Ti6Ga2O [Fm-3m] was studied in MS-B86bl (remark: doubtful: the gap is so narrow that the bands may be crossed or inverted), where its computed smallest direct gap equals 0.166 eV. Al$_{2}$Fe$_{3}$Sn [No. 164] was studied in PBEsol, where its lowest optical phonon at the zone centre (negative if imaginary) equals 158.3 cm⁻¹. Within PBEsol, PX-phase O$_{3}$PbTi (pressure: 15 GPa) is found to have an electron effective mass of 0.97 electron masses. Within SCAN, MgTl2HfTe4 [P42/mcm] (remark: doubtful: it includes the strain energy of another functional's geometry) is found to have a formation energy of -0.5 eV per atom. Within BEEF-vdW, Al$_{4}$As$_{2}$NP [No. 115] is found to have an elastic Debye temperature of 482.3 K. CsI$_{3}$Mn [No. 221] was studied in HSE06, where its largest spin moment on one atom equals 4.527 μB. When CsI3Mn (P63/mmc) is measured, the ordered moment is 3.7 μB (powder, for Mn, neutron diffraction). Within PET-OMat-S (machine-learned potential), Cu$_{4}$HgMgSe$_{4}$Sn$_{2}$Te$_{4}$ [No. 38] is found to have a shear modulus (Hill average) of 18.35 GPa, a Young's modulus (Hill average) of 48.71 GPa, a Poisson's ratio (Hill average) of 0.327, a longitudinal speed of sound in a polycrystal of 3.530 km/s, a transverse speed of sound in a polycrystal of 1.788 km/s and an elastic Debye temperature of 196.8 K. Within HSE06, hexagonal LiO [P63/mmc] (-3% biaxial strain in the (10-10) plane) is found to have a volume of 8 Å³ per atom. As measured, unstrained LiO (P63/mmc) has a volume of 8.37 Å³/atom (diffraction). Rh2Co3 [I4/mmm] (at 6 GPa) was studied in LDA, where its density of states within about 0.2 eV of the Fermi level equals 1.388 states/eV per atom, its spin polarisation near the Fermi level equals -13.65 % and its largest spin moment on one atom equals 1.540 μB. Within HSE06+D3, alpha-CF$_{4}$ (pressure: 0.5 GPa) (remark: doubtful: two programs disagree under rVV10) is found to have a hole mass (harmonic mean over directions) of 8.261 m_e. Within LDA (VWN), AgBi$_{2}$FS$_{3}$ [No. 11] is found to have a computed smallest direct gap of 0.911 eV. K$_{3}$SiTe$_{3}$ [No. 12] was studied in PBEsol, where its elastic Debye temperature equals 162.3 K. Within mBEEF, SbSnTi$_{4}$ [No. 187] is found to have a formation energy of -0.4 eV per atom. Cl$_{2}$HgO$_{2}$Pb$_{2}$ [No. 12] ((010) biaxial strain, ε = +2.4%) was studied in r2SCAN+rVV10, where its computed band gap equals 2.6 eV. AgAlSc$_{4}$Se$_{8}$ [No. 111] (uniaxial [100] strain of -1.2%) was studied in PBEsol, where its computed band gap equals 1.6 eV. inverse perovskite Ca$_{3}$OSn (ε$_{biax}$ = +1.5% in the (110) plane, all other strains zero) was studied in PBEsol, where its energy relative to the unstrained cell equals 4.111 meV/atom and its mean in-plane stress, positive in tension equals 2.136 GPa. Within PBEsol, MoPtGa [Cmmm] is found to have a volume of 15 Å³ per atom. Within PBEsol, CdCu$_{4}$Zr [No. 216] is found to have a density of states within about 0.2 eV of the Fermi level of 0.221 states/eV per atom, a shear modulus (Hill average) of 70.19 GPa, a Young's modulus (Hill average) of 181.7 GPa, an elastic constant C11 of 221.6 GPa, an elastic constant C12 of 110.1 GPa and an elastic constant C44 of 81.88 GPa. AgNiRh$_{4}$Zn$_{6}$ [No. 139] was studied in MACE-MPA-0 (machine-learned potential), where its formation energy equals -0.3 eV per atom. Al$_{4}$Rh$_{2}$Ru [No. 160] (ε$_{biax}$ = +2% in the (0001) plane, all other strains zero) was studied in HSE06, where its energy relative to the unstrained cell equals 11.55 meV/atom and its mean in-plane stress, positive in tension equals 6.043 GPa. Ge$_{3}$Ni$_{2}$Pd$_{4}$ [No. 38] ((001) biaxial strain, ε = -2%) was studied in PBEsol, where its density of states within about 0.2 eV of the Fermi level equals 0.321 states/eV per atom, its energy relative to the unstrained cell equals 5.065 meV/atom and its mean in-plane stress, positive in tension equals -2.784 GPa. Nb$_{3}$Ta$_{5}$ [No. 123] was studied in RPA@r2SCAN, where its formation energy equals 0.0 eV per atom. Al$_{2}$CaTe$_{4}$ [No. 97] was studied in PET-OMat-S (machine-learned potential), where its bulk modulus equals 25 GPa. As$_{3}$Ge$_{4}$In$_{4}$S$_{4}$Sb [No. 160] was studied in LDA (remark: doubtful: it includes the strain energy of another functional's geometry), where its formation energy equals -0.2 eV per atom. Within PBEsol, MnCo5Tl6 [Cmmm] (-1% biaxial strain in the (001) plane) is found to have a magnetic moment of 0.6 μB per atom. Within DD-RSH-CAM, C$_{8}$H$_{8}$BrNSe$_{2}$ [No. 4] is found to have a computed band gap of 3.0 eV. ZnBe2S3 [Cc] was studied in r2SCAN, where its onset of strong absorption (10 per μm) equals 5.054 eV, its reflectance at 589 nm equals 16.95 %, its refractive index at 589 nm equals 2.400, its extinction coefficient at 589 nm equals 0.000, its refractive index at 193 nm equals 3.804 and its extinction coefficient at 193 nm equals 1.454. SSeW [No. 187] (0% unlike-species pairs, P$\bar{6}$m2 ordering) was studied in TASK, where its computed band gap equals 0.8 eV. When SSeW (P3m1) is measured, the optical gap is 1.84 eV (film, 1 layer, photoluminescence band centre). GeSe$_{2}$Sn [No. 31] (uniaxial [100] strain of -0.5%) was studied in r2SCAN+rVV10, where its electron effective mass equals 0.32 electron masses. Within r2SCAN, AgNiS$_{2}$ [No. 194] ((0001) biaxial strain, ε = +2.25%) is found to have a density of states within about 0.2 eV of the Fermi level of 0.702 states/eV per atom, an energy relative to the unstrained cell of 7.502 meV/atom and a mean in-plane stress, positive in tension of 3.048 GPa. Ag$_{4}$Ge$_{3}$Sr [No. 123] was studied in MACE-MPA-0 (machine-learned potential), where its volume equals 22 Å³ per atom. Within rVV10, C$_{6}$FI$_{2}$N$_{3}$O$_{6}$ [No. 5] is found to have a formation energy of -0.1 eV per atom.